DFT results

| Crystal | Symmetry | Case | observed | Method | Remark | Result |
|---|---|---|---|---|---|---|
| N-phase sodium niobium oxide | - | - | volume = 11.93 Å³/atom (84 K, diffraction) | DFT (PBEsol) | - | volume 11.9 Å³ per atom |
| ordered Ga₀.₅Al₀.₅N | Pmn2₁ | - | - | DFT (PBE) | - | longest distance from Ga to its first shell of neighbours 1.979 Å |
| BiO₆Pb₂Ta | Amm2 | +2.25% shear strain between [001] and [100] | - | DFT (LDA) | - | theoretical smallest direct gap 1.636 eV |
| Zr2WTiSe8 | - | sheet | - | rSCAN | doubtful: the average over energy may be far from the value at the Fermi level itself, and can even change the other way | density of states within about 0.2 eV of the Fermi level 0.508 states/eV per atom |
| rock-salt HfC | Fm-3m | -1% biaxial strain in the (110) plane | - | PET-MAD-S 1.6 (machine-learned potential) | - | energy relative to the unstrained cell 4.007 meV/atom; mean in-plane stress, positive in tension -5.178 GPa |
| anatase hafnium dioxide | - | - | HfO2 (amorphous): band gap = 5.7 eV (electron energy loss spectroscopy) | DFT (LDA) | - | theoretical band gap 4.29 eV |
| ZrN | P63/mmc | - | - | DFT (r2SCAN) | without LO-TO splitting | top optical phonon 623 cm⁻¹ |
| lutetium orthotantalate (LuTaO₄) | P4̄m2 | at 5 GPa | - | DFT (PBE) | - | change in volume -2.740 % |
| CoNiPtSi₆ | P3m1 | at 4.5 GPa | - | optB86b-vdW | - | density of states within about 0.2 eV of the Fermi level 0.187 states/eV per atom |
| gamma-phosphorus(V) nitride | - | -2.4% biaxial strain in the (001) plane | - | DFT (PBEsol) | - | longest distance from N to its first shell of neighbours 1.720 Å; strain normal to the (001) plane 0.771 % |
| AlGaInSb₃ | P3m1 | - | - | PET-MAD-S 1.6+D3(BJ) (machine-learned potential) | without LO-TO splitting | top optical phonon 319 cm⁻¹ |
| CdInO₄Sc | R3m | +3% uniaxial strain along [0001] | - | SevenNet-0 (machine-learned potential) | - | volume 14.4 Å³ per atom |
| MoAl2 | P4/mmm | -1.5% biaxial strain in the (001) plane | - | DFT (PBE) | - | lattice constant a 4.495 Å; lattice constant c 2.783 Å; density 4.427 g/cm³; mean distance to the nearest neighbour 2.643 Å; shortest distance from Mo to its first shell of neighbours 2.643 Å; longest distance from Mo to its first shell of neighbours 2.783 Å |
| ordered Hf₀.₅Ti₀.₅N | P4/mmm | - | - | DFT (r2SCAN) | - | volume 10.6 Å³ per atom |
| theta-aluminium oxide | - | +1% biaxial strain in the (001) plane | unstrained Al2O3 (C2/m): volume = 9.37 Å³/atom (diffraction) | DFT (PBEsol) | - | volume 9.6 Å³ per atom |
| Ir₃O₈Ti | C2/m | +3.6% uniaxial strain along [010], other dimensions held | - | DFT (PBEsol) | - | theoretical band gap 0.00 eV |
| S₂SeTe₂Zn₅ | R3m | - | - | MACE-MPA-0 (machine-learned potential) | without LO-TO splitting | top optical phonon 291 cm⁻¹ |
| Mn3CoNi4 | Cmmm | +1.6% biaxial strain in the (001) plane, other dimensions held | - | PET-OMat-S (machine-learned potential) | - | energy relative to the unstrained cell 6.495 meV/atom; mean in-plane stress, positive in tension 5.404 GPa |
| Cd2SeTe | P3m1 | +1.6% biaxial strain in the (0001) plane | - | PBE+D3 | without LO-TO splitting | top optical phonon 174 cm⁻¹ |
| Mo6PbS8 | R-3 | - | - | DFT (PBEsol) | doubtful | density of states within about 0.4 eV of the Fermi level 0.473 states/eV per atom |
| BrFNi | R3m | - | - | DFT (LDA) | - | volume 15.5 Å³ per atom |
| InScZnO4 | R3m | - | - | DFT (LDA) | - | elastic constant C33 241.3 GPa; elastic constant C44 53.99 GPa; Poisson's ratio (Hill average) 0.351; longitudinal speed of sound in a polycrystal 6.595 km/s; transverse speed of sound in a polycrystal 3.159 km/s; elastic Debye temperature 458.9 K |
| PdPtSi₄Ti₂ | Pm | - | - | MACE-MPA-0 (machine-learned potential) | doubtful: it relaxed to a cell whose proportions differ from the given one's by over 8% | volume 15.7 Å³ per atom |
| AlBN₂ | Amm2 | - | - | GLLB-SC | - | mean electron mass 0.46 electron masses |